* trigonal Mg2Al2Te4Se in P-3m1, +1% uniaxial strain along [1-100], other dimensions held: r2SCAN+D3(BJ) (remark: without LO-TO splitting) highest-frequency Γ mode without LO–TO splitting 415 1/cm
* tetragonal Zr5Mo2 in I4/mmm: PBEsol (remark: without LO-TO splitting) highest-frequency Γ mode without LO–TO splitting 208 1/cm
* brownmillerite-type Sr2In2O5, +2.4% biaxial strain in the (100) plane: PBEsol (remark: without LO-TO splitting) highest-frequency Γ mode without LO–TO splitting 615 1/cm
* NbPtCu4 in F-43m, -1.6% biaxial strain in the (110) plane: PBEsol (remark: without LO-TO splitting) highest-frequency Γ mode without LO–TO splitting 402 1/cm
* rhombohedral Ti3N in R-3c: r2SCAN (remark: without LO-TO splitting) highest-frequency Γ mode without LO–TO splitting 583 1/cm
* Sr4N2HCl in R-3m: PET-MAD-S 1.6 (machine-learned potential) (remark: without LO-TO splitting) highest-frequency Γ mode without LO–TO splitting 754 1/cm
* hexagonal BaPdO3 in P6_3mc, -1.2% uniaxial strain along [11-20]: PBEsol (remark: without LO-TO splitting) highest-frequency Γ mode without LO–TO splitting 601 1/cm
* rhombohedral Ta2CoIr3 in R-3m: HSE06 (remark: doubtful: the cells may be in different spin or electronic states, so their differences needn't come from the stated change; without LO-TO splitting) highest-frequency Γ mode without LO–TO splitting 319 1/cm
* tetragonal LiBeAs in P4/nmm, +1.5% biaxial strain in the (100) plane: PBEsol (remark: without LO-TO splitting) highest-frequency Γ mode without LO–TO splitting 555 1/cm
* CdZn5Te6 in Pmm2: r2SCAN (remark: without LO-TO splitting) highest-frequency Γ mode without LO–TO splitting 189 1/cm
* rhombohedral Rh4Bi4Se3S in R3, +1.6% uniaxial strain along [11-20]: PET-OMAD-S (machine-learned potential) (remark: without LO-TO splitting) highest-frequency Γ mode without LO–TO splitting 286 1/cm
* fergusonite LuNbO4 in C2/c: r2SCAN (remark: without LO-TO splitting) highest-frequency Γ mode without LO–TO splitting 812 1/cm
* trigonal HgCl2 in P3m1, on the lattice of HgBr2: r2SCAN+rVV10 (remark: without LO-TO splitting) highest-frequency Γ mode without LO–TO splitting 198 1/cm
* NaCdP in P-6m2: PBEsol (remark: without LO-TO splitting) highest-frequency Γ mode without LO–TO splitting 294 1/cm
* LiBiOSe in P4/nmm: rVV10 (remark: without LO-TO splitting) highest-frequency Γ mode without LO–TO splitting 442 1/cm
* Pd2AgCu3 in P4/mmm: PBEsol (remark: without LO-TO splitting) highest-frequency Γ mode without LO–TO splitting 222 1/cm
* orthorhombic BeSiP2 in Pna2_1: PBEsol (remark: without LO-TO splitting) highest-frequency Γ mode without LO–TO splitting 602 1/cm
* orthorhombic SrO2 in Cmcm: r2SCAN (remark: without LO-TO splitting) highest-frequency Γ mode without LO–TO splitting 888 1/cm; vs lab value: SrO2 (I4/mmm): highest zone-centre phonon = 865 cm⁻¹ (powder, Raman)
* GaGeO3 in P-31m: PBEsol (remark: without LO-TO splitting) highest-frequency Γ mode without LO–TO splitting 765 1/cm
* tetragonal NaInGeO4 in I-4: r2SCAN (remark: without LO-TO splitting) highest-frequency Γ mode without LO–TO splitting 794 1/cm
* monoclinic Eu4STe3 in C2/m: MACE-MPA-0 (machine-learned potential) (remark: without LO-TO splitting) highest-frequency Γ mode without LO–TO splitting 170 1/cm
* zinc-blende MgSe, -1.5% biaxial strain in the (001) plane: r2SCAN+D3(BJ) (remark: without LO-TO splitting) highest-frequency Γ mode without LO–TO splitting 288 1/cm
* orthorhombic ZrTiGe2O8 in Immm, at 5 GPa: r2SCAN (remark: without LO-TO splitting) highest-frequency Γ mode without LO–TO splitting 858 1/cm
* orthorhombic Ba2Au2Sn in Immm: r2SCAN (remark: without LO-TO splitting) highest-frequency Γ mode without LO–TO splitting 104 1/cm
* trigonal Bi2STeCl2 in P3m1: rVV10 (remark: without LO-TO splitting) highest-frequency Γ mode without LO–TO splitting 236 1/cm
* cubic Cs2AuPbF6 in Fm-3m: r2SCAN (remark: without LO-TO splitting) highest-frequency Γ mode without LO–TO splitting 328 1/cm
* orthorhombic SrMg2O3 in Immm: r2SCAN+D4 (remark: without LO-TO splitting) highest-frequency Γ mode without LO–TO splitting 570 1/cm
* monoclinic GePtS3Se in C2/m: r2SCAN (remark: without LO-TO splitting) highest-frequency Γ mode without LO–TO splitting 351 1/cm
* trigonal AgTlGeF6 in P312, -4.5% biaxial strain in the (0001) plane, other dimensions held: r2SCAN (remark: without LO-TO splitting) highest-frequency Γ mode without LO–TO splitting 619 1/cm
* orthorhombic BaAu2SnTe4 in I222: GAM (remark: doubtful: it relaxed to a cell whose proportions differ from the given one's by over 8%; without LO-TO splitting) highest-frequency Γ mode without LO–TO splitting 168 1/cm
* trigonal Be3ZnS3Se in P3m1: HSE06 (remark: without LO-TO splitting) highest-frequency Γ mode without LO–TO splitting 638 1/cm
* CdSiP2 chalcopyrite: BLYP (remark: without LO-TO splitting) highest-frequency Γ mode without LO–TO splitting 431 1/cm